CoFeMn₂Ti₂V₂ (P4mm) | DFT-PBEsol | cell parameter a: 4.072 Å | cell length c: 5.768 Å | ρ: 7.333 g cm⁻³ | mean NN distance: 2.470 Å | shortest Co–neighbor distance in the first coordination shell: 2.494 Å | longest Co bond length in the first coordination shell: 2.990 Å
CdHgS₃Zn (P3m1), (0001)-plane biaxial strain: -1.2% | DFT-PBEsol | cell parameter a: 3.967 Å | cell length c: 10.02 Å | ρ: 5.767 g cm⁻³ | mean NN distance: 2.415 Å | shortest Cd–neighbor distance in the first coordination shell: 2.493 Å | longest Cd bond length in the first coordination shell: 2.515 Å
alpha-cristobalite silica (P4₁2₁2) | DFT-PBE | cell parameter a: 5.092 Å | cell length c: 7.111 Å | ρ: 2.165 g cm⁻³ | mean NN distance: 1.625 Å | shortest Si nearest-neighbor distance: 1.625 Å; vs experimental value: a = 4.969, c = 6.925 Å (α-cristobalite), density = 2.26 g/cm³ (cristobalite, X-ray density, phase in fly ash sintered at 1200 C, X-ray diffraction)
BaCaO₁₂Sb₄ (P3̄1m), (0001)-plane biaxial strain: -0.8% | DFT-PBEsol | cell parameter a: 5.262 Å | cell length c: 10.90 Å | ρ: 5.442 g cm⁻³ | mean NN distance: 2.060 Å | shortest Sb–neighbor distance in the first coordination shell: 1.995 Å | longest Sb bond length in the first coordination shell: 2.008 Å
MnSe₂ (manganese diselenide) (Pa3̄) | DFT-PBEsol | cell parameter a: 5.792 Å | ρ: 7.276 g cm⁻³ | mean NN distance: 2.396 Å
PdCo2RuGe2 (P-6m2) | DFT-PBE | cell parameter a: 4.244 Å | cell length c: 5.202 Å | ρ: 9.629 g cm⁻³ | mean NN distance: 2.490 Å | shortest Co–neighbor distance in the first coordination shell: 2.568 Å | longest Co bond length in the first coordination shell: 2.782 Å
Fe7Co6Ni (P2/m), +1% biaxial strain in the (001) plane | DFT-PBE | cell parameter a: 6.406 Å | unit cell dimension b: 2.898 Å | cell length c: 8.862 Å | ρ: 8.182 g cm⁻³ | mean NN distance: 2.460 Å | shortest Co–neighbor distance in the first coordination shell: 2.456 Å
NbTe₄W, 2D sheet | DFT (LDA) | cell parameter a: 3.512 Å | unit cell dimension b: 6.084 Å | mean NN distance: 2.717 Å | vertical distance between the top and bottom atoms: 3.828 Å | shortest W–neighbor distance in the first coordination shell: 2.698 Å | longest W bond length in the first coordination shell: 2.724 Å
vaesite (nickel disulfide) | DFT-PBEsol | cell parameter a: 5.520 Å | ρ: 4.849 g cm⁻³ | mean NN distance: 2.162 Å | shortest Ni–neighbor distance in the first coordination shell: 2.320 Å | longest Ni bond length in the first coordination shell: 2.320 Å; vs experimental value: a = 5.689 Å (pyrite, single crystal, powder x-ray diffraction), density = 4.437 g/cm³ (pyrite type, X-ray density)
Fe3Zn6Al4 (P63/mmc) | DFT-PBE | cell parameter a: 7.305 Å | cell length c: 8.077 Å
YScV2Si4S4 (I4mm), +1.6% biaxial strain in the (001) plane | DFT-r2SCAN | cell parameter a: 5.007 Å | cell length c: 15.73 Å | ρ: 4.011 g cm⁻³ | mean NN distance: 2.576 Å | shortest Si–neighbor distance in the first coordination shell: 2.489 Å | longest Si bond length in the first coordination shell: 2.631 Å
N₄Nb₂TiZr (C2/m), -1% axial strain in the [100] direction | DFT-PBE | cell parameter a: 10.29 Å | unit cell dimension b: 3.139 Å | cell length c: 5.432 Å | ρ: 7.301 g cm⁻³ | mean NN distance: 2.168 Å | shortest Ti–neighbor distance in the first coordination shell: 2.139 Å
Cl₂La₂P₂Sr (Cc), (001)-plane biaxial strain: -0.5% | DFT-PBEsol | cell parameter a: 9.061 Å | unit cell dimension b: 12.56 Å | cell length c: 7.473 Å | ρ: 4.649 g cm⁻³ | mean NN distance: 2.870 Å | shortest Cl–neighbor distance in the first coordination shell: 2.897 Å
CoGe₂Ni₃Si₂ (Pm) | DFT-PBEsol | cell parameter a: 5.292 Å | unit cell dimension b: 3.259 Å | cell length c: 5.722 Å | ρ: 7.345 g cm⁻³ | mean NN distance: 2.288 Å | ∠(a, c) of the conventional cell: 90.06 °
Ca₂IN (R3̄m) | DFT-PBEsol | cell parameter a: 3.757 Å | cell length c: 21.61 Å | ρ: 4.169 g cm⁻³ | mean NN distance: 2.666 Å | shortest Ca–neighbor distance in the first coordination shell: 2.474 Å | longest Ca bond length in the first coordination shell: 2.474 Å; vs experimental value: a = 3.809, c = 21.795 Å
AlCu (Pmmn), (010)-plane biaxial strain: +1.2% | DFT-PBE | cell parameter a: 2.911 Å | unit cell dimension b: 3.638 Å | cell length c: 5.236 Å | ρ: 5.423 g cm⁻³ | mean NN distance: 2.559 Å | shortest Al–neighbor distance in the first coordination shell: 2.559 Å; vs experimental value: unstrained AlCu (η, C2/m): density = 5.31 g/cm³
N₅Nb₂Ru₂Zr (Imm2), under 10 GPa | DFT-PBE | cell parameter a: 3.231 Å | unit cell dimension b: 4.331 Å | cell length c: 14.71 Å | ρ: 8.860 g cm⁻³ | mean NN distance: 2.138 Å | shortest N–neighbor distance in the first coordination shell: 2.103 Å
SrPbF4 (R-3m), +2% biaxial strain in the (0001) plane | DFT-PBE | cell parameter a: 4.281 Å | cell length c: 20.11 Å | ρ: 5.788 g cm⁻³ | mean NN distance: 2.539 Å | shortest Sr–neighbor distance in the first coordination shell: 2.510 Å | longest Sr bond length in the first coordination shell: 2.593 Å
CuSe₂Zn (R3m), (0001)-plane biaxial strain: +2% | DFT-r2SCAN | cell parameter a: 3.993 Å | cell length c: 19.05 Å | ρ: 5.431 g cm⁻³ | mean NN distance: 2.416 Å | shortest Cu–neighbor distance in the first coordination shell: 2.401 Å | longest Cu bond length in the first coordination shell: 2.416 Å
Al₂NP (R3m) | PBE+D3(BJ) | cell parameter a: 3.442 Å | cell length c: 17.36 Å | ρ: 2.767 g cm⁻³ | mean NN distance: 2.024 Å | shortest Al–neighbor distance in the first coordination shell: 1.899 Å | longest Al bond length in the first coordination shell: 2.053 Å
AlAs₆In₅ (P4̄m2), under 6 GPa | DFT-r2SCAN | cell parameter a: 4.154 Å | cell length c: 17.59 Å | ρ: 5.746 g cm⁻³ | mean NN distance: 2.530 Å | mean distance between the arsenic site and the 4 closest atoms: 2.544 Å
ordered AlAs₀.₅Sb₀.₅ (P4̄m2), -1% axial strain in the [110] direction | DFT-PBEsol | cell parameter a: 4.170 Å | cell length c: 5.938 Å | ρ: 4.031 g cm⁻³ | mean NN distance: 2.529 Å | shortest Sb–neighbor distance in the first coordination shell: 2.625 Å | longest Sb bond length in the first coordination shell: 2.625 Å
Bi₄BrNO₄ (C2/m), -1.5% axial strain in the [010] direction | DFT-PBEsol | cell parameter a: 11.88 Å | unit cell dimension b: 3.542 Å | cell length c: 8.584 Å | ρ: 9.279 g cm⁻³ | mean NN distance: 2.304 Å | shortest O–neighbor distance in the first coordination shell: 2.183 Å
Mo₂ReS₈W (Pmm2), +1.5% axial strain in the [001] direction | PBE+D3(BJ) | cell parameter a: 3.127 Å | unit cell dimension b: 12.04 Å | cell length c: 5.538 Å | ρ: 6.516 g cm⁻³ | mean NN distance: 2.395 Å | shortest S–neighbor distance in the first coordination shell: 2.376 Å